Computed values

1. MoI2 (molybdenum(II) iodide) in Cmce: revPBE+D3 lattice constant a 15.243 Å, unit-cell edge length b 12.457 Å, length of lattice vector c 12.446 Å; vs measured: a = 15.803, b = 12.562, c = 12.562 Å (diffraction, on the paper's own axes)
2. Rb3Ta2AsS11 in Cc: PBE cell volume per atom 28.7 Å³ per atom; vs measured: volume = 25.67 Å³/atom (100 K, diffraction)
3. caesium silver indium chloride double perovskite in Fm-3m: vdW-DF3-opt2 E_f -1.59 eV per atom
4. LiCrGe2O6 in P21/c: PBE E_f -1.79 eV per atom
5. Y2Mo4O15 in P21/c: r2SCANh lattice constant a 6.808 Å, unit-cell edge length b 9.582 Å, length of lattice vector c 10.571 Å, angle between the a and c axes 105.28 deg; vs measured: a = 6.811, b = 9.583, c = 10.512 Å (monoclinic, single crystal, 293 K, single-crystal X-ray diffraction, on the paper's own axes)
6. Tl2Ba2CaCu2O8 in I4/mmm: vdW-DF-cx Cu spin moment 0.00 μ_B
7. H4B2O4 (tetrahydroxydiborane) in P21/c: r2SCAN+D3 lattice constant a 7.174 Å, unit-cell edge length b 7.620 Å, length of lattice vector c 6.860 Å, angle between the a and c axes 114.27 deg
8. kesterite-type copper zinc tin sulphide: PBEsol E_f -0.48 eV per atom; vs measured: formation enthalpy = -467.6 kJ/mol